At the SevenNet-0 (machine-learned potential) level, the (100) surface of In3Cu5O4 in P2 (4.5 Å film) shows a surface energy of 0.58 J/m².
Experiment gives Ni0.5Pt0.5 (alloy, Fm-3m) an ordered moment of 0.28 μB (for Ni, magnetic diffuse neutron scattering). At the revPBE level, NiPt in No. 166 shows a density of states within about 0.2 eV of the Fermi level of 1.506 states/eV per atom, a mean Fermi velocity of 3.209 10⁵ m/s, a spin polarisation near the Fermi level of -71.90 % and a largest spin moment on one atom of 0.829 μB.
According to MACE-MPA-0 (machine-learned potential), ReCoSi2 in No. 4 has a lowest optical phonon at the zone centre (negative if imaginary) of 116.2 cm⁻¹.
At the r2SCAN level, bcc tantalum metal shows a density of states within about 0.4 eV of the Fermi level of 1.237 states/eV per atom.
According to PBE, a neutral Ru vacancy in Heusler NbRu2Al (cell size N_atoms = 32) has a mean outward shift of the defect site's first shell of neighbours of -0.063 Å and a largest shift of a host atom of 0.084 Å.
At the r2SCAN level, Co2SiGe in No. 4 shows a computed band gap of 0.00 eV.
According to PBEsol, Li4Cl3Br in C2/m (under +3% of biaxial strain in the (001) plane ({311} on the underlying cubic axes)) has a lattice constant a of 12.44 Å, a lattice constant b of 3.753 Å and a lattice constant c of 6.249 Å.
At the PET-OMat-S (machine-learned potential) level, Hf2Nb2C2PN in No. 139 shows a shear modulus (Hill average) of 128.9 GPa, a Young's modulus (Hill average) of 325.5 GPa, a highest zone-centre vibration of the computed cell of 596.4 cm⁻¹, a Poisson's ratio (Hill average) of 0.263, a longitudinal speed of sound in a polycrystal of 6.449 km/s and a transverse speed of sound in a polycrystal of 3.658 km/s.
At the PW91 level, a (110)-oriented surface of Cu2HgZn in No. 47 (6.4 Å slab) shows a density of states within about 0.2 eV of the Fermi level of 0.261 states/eV per atom.
According to rev-vdW-DF2, a sheet of GeTiO3 in R-3 (2 layers) has an ionization energy of 5.55 eV.
At the PBEsol level, Ce2BiO2 in I4/mmm shows a spin polarisation near the Fermi level of 89.24 % and a largest spin moment on one atom of 0.536 μB.
At the MACE-MPA-0 (machine-learned potential) level, a (100)-oriented surface of PtPdGeSi in No. 31 (5.4 Å slab) shows a surface energy of 1.21 J/m².